Computed values

Q: What does PET-MAD-S 1.6 (machine-learned potential) give for Hf2Ti2C3N (R3m, #160)?
A: The volume is 11 Å³ per atom.

Q: What does DFT-PBE give for TaNbP2 (Imm2, #44) (+1% [100] uniaxial strain) (remark: doubtful: the k-mesh, or the interpolation on it, may be too coarse; without LO-TO splitting)?
A: The top optical phonon is 392 cm⁻¹.

Task: estimate the PBE+D3(BJ) result for a sheet of Sb2Te3 (+3% biaxial strain in its plane).
Answer: energy relative to the unstrained cell 12.47 meV/atom and mean in-plane stress, positive in tension 2.121 N/m

Task: estimate the HSE06@PBE result for TaSbO5 (Pm) (+2.4% uniaxial strain along [010]).
Answer: calculated band gap 2.4 eV

Task: estimate the DFT-PBEsol result for ε-Fe2N-type W2C.
Answer: density of states within about 0.2 eV of the Fermi level 0.564 states/eV per atom

Q: What does HSE06@PBE give for ZrO2 (Pca21) (+2.4% uniaxial strain along [100], other dimensions held)?
A: The calculated smallest direct gap is 6.035 eV.
Measurements on unstrained ZrO2 (monoclinic, P21/c) find a smallest direct gap of 5.3 eV (electron energy loss spectroscopy).

Task: estimate the DFT-PBEsol result for Pd4GeSi (C2/m, #12) (under biaxial strain of -1.2% in the (001) plane).
Answer: density of states within about 0.2 eV of the Fermi level 0.364 states/eV per atom, energy relative to the unstrained cell 3.072 meV/atom and mean in-plane stress, positive in tension -2.525 GPa

Task: estimate the DFT-r2SCAN result for TiAu2 (I4/mmm, #139) (under biaxial strain of +0.8% in the (001) plane).
Answer: net moment 0.2 μB per atom

Q: What does DFT-PBEsol give for Y4Sc2InGaN8 (Pm) (remark: doubtful: it includes the strain energy of another functional's geometry)?
A: The energy of formation is -1.4 eV per atom.

Q: What does PET-OMat-S (machine-learned potential) give for PdNi3Si8 (Cmmm)?
A: The lowest optical phonon at the zone centre (negative if imaginary) is 56.21 cm⁻¹.

Q: What does DFT-PBE give for Zn4ReGa (F-43m, #216)?
A: The volume is 15 Å³ per atom.

Q: What does DFT-r2SCAN give for Zn5S3SeTe (Imm2, #44)?
A: The volume is 22 Å³ per atom.

Task: estimate the PET-OMAD-S (machine-learned potential) result for a free-standing 2D crystal of WAsBr (ε_biax = +2% in plane).
Answer: lowest optical phonon at the zone centre (negative if imaginary) 136.1 cm⁻¹

Task: estimate the DFT-PBEsol result for Ge.
Answer: bulk modulus 67 GPa
In the lab, it shows a bulk modulus of 77 GPa (diamond structure, single crystal).

Q: What does DFT-r2SCAN give for Cd4Pd3AuPb4 (C222, #21) (remark: doubtful: it includes the strain energy of another functional's geometry)?
A: The energy of formation is -0.2 eV per atom.

Task: estimate the DFT-PBEsol result for FeB-type HfSi (Pnma) (-1.2% biaxial strain in the (100) plane).
Answer: volume 17 Å³ per atom
As measured, unstrained HfSi (Pnma) has a volume of 16.97 Å³/atom (diffraction).

Task: estimate the PBEsol+D3(BJ) result for GaAlN2 (R3m, #160) ([11-20]–[1-100] shear strain: +6.75%).
Answer: energy relative to the unstrained cell 20.23 meV/atom and shear stress 8.863 GPa

Q: What does vdW-DF2 give for InGaAs2 (P3m1, #156)?
A: The bulk modulus is 39 GPa.

Task: estimate the rev-vdW-DF2 result for HfSSe (P3m1, #156) (under biaxial strain of -3.6% in the (0001) plane).
Answer: volume 22 Å³ per atom

Q: What does optB86b-vdW give for LuGe2 (Cmmm, #65) (under biaxial strain of -2% in the (100) plane)?
A: The density of states within about 0.2 eV of the Fermi level is 0.355 states/eV per atom.

Task: estimate the DFT-PBEsol result for CoAg2Al (P3m1, #156) (antiferromagnetic order between adjacent (10-10) planes).
Answer: net moment 0.0 μB per atom

Task: estimate the WC result for WGeSi (Amm2, #38).
Answer: density of states within about 0.4 eV of the Fermi level 0.206 states/eV per atom

Task: estimate the SevenNet-0 (machine-learned potential) result for Pd2NiZn (Pmm2, #25).
Answer: energy of formation -0.2 eV per atom

Q: What does PET-OMAD-S (machine-learned potential) give for Ta2SiGe (Immm)?
A: The lowest optical phonon at the zone centre (negative if imaginary) is -92.88 cm⁻¹.